DFT results

With PBEsol, we obtain for FeMnVTi in P4mm, tetragonal (P = 5 GPa) a volume per atom of 12 Å³ per atom.
Calculations on NbZr2Hf2N5 in I4/mmm, tetragonal (biaxially strained by -1% in the (110) plane) with PET-OMat-S (machine-learned potential) yield a total energy per atom referenced to zero strain of 4.372 meV per atom and an average in-plane stress (tensile positive) of -6.122 GPa.
Calculations on IrC in Pnma with PBE yield a density of electronic states g(E) within roughly 0.2 eV on either side of the Fermi level of 0.278 states/eV per atom.
Calculations on ordered CuS0.5Se0.5 in P3m1, trigonal (biaxially strained by -0.75% in the (0001) plane) with LDA yield a density of electronic states g(E) within roughly 0.4 eV on either side of the Fermi level of 0.300 states/eV per atom, a total energy per atom referenced to zero strain of 1.325 meV per atom and an average in-plane stress (tensile positive) of -1.443 GPa.
Calculations on ordered In0.75Al0.25Sb in R3m, rhombohedral (+4.5% biaxial strain parallel to (0001), zero out-of-plane strain) with PBEsol yield a total energy per atom referenced to zero strain of 40.55 meV per atom and an average in-plane stress (tensile positive) of 3.917 GPa.
Calculations on ordered Hg0.5Zn0.5S in P6_3mc, hexagonal (+2.25% shear deformation between [1-100] and [0001]) with r2SCAN yield a mean nearest-neighbor separation of 2.386 angstrom, a minimum first-shell distance around Hg of 2.524 angstrom and a maximum first-shell Hg–neighbour separation r_max of 2.536 angstrom.
Calculations on SnHgS2 in R-3m with PBE (remark: doubtful: it includes the strain energy of another functional's geometry) yield a ΔHf of -0.2 eV per atom.
With SevenNet-l3i5 (machine-learned potential), we obtain for ordered Ni2Si0.25Ge0.75 in P-6m2, hexagonal a ΔHf of -0.4 eV per atom.
Calculations on Ti2BiLiO6 in R3, rhombohedral (+2% biaxial strain parallel to (0001), zero out-of-plane strain) with PBE yield a calculated E_gap of 2.9 eV.
With PBE, we obtain for ordered Sc0.75In0.25N in C2/m, monoclinic (biaxially strained by +0.75% in the (001) plane) a CBM effective mass of 0.50 m₀.
With PBE, we obtain for Fe6PbCSn3 in P6_3/mmc, hexagonal a ΔHf of 0.1 eV per atom.
Experimentally, Cu2ZnSnSe4 (I-42m) at ambient pressure has a volume of 22.93 Å³/atom (diffraction). Calculations on kesterite CZTSe (P = 1 GPa) with PBE yield a volume per atom of 24 Å³ per atom.
Calculations on Mn3AsO4F3 in R3, rhombohedral with PBE+U yield an a of 13.96 angstrom and a c lattice constant of 3.789 angstrom.
With TPSS, we obtain for ZrCaSb2 in R-3m, rhombohedral a volume per atom of 28 Å³ per atom.
Calculations on trigonal selenium (uniaxial [11-20] strain of -0.75%) with r2SCAN+D3(BJ) yield a total energy per atom referenced to zero strain of 0.079 meV per atom and a uniaxial stress (+ tensile, − compressive) of -0.088 GPa.
Calculations on 3R-RhCuO2 with PBEsol yield a reciprocal of the direction-averaged inverse hole effective mass of 1.966 m₀.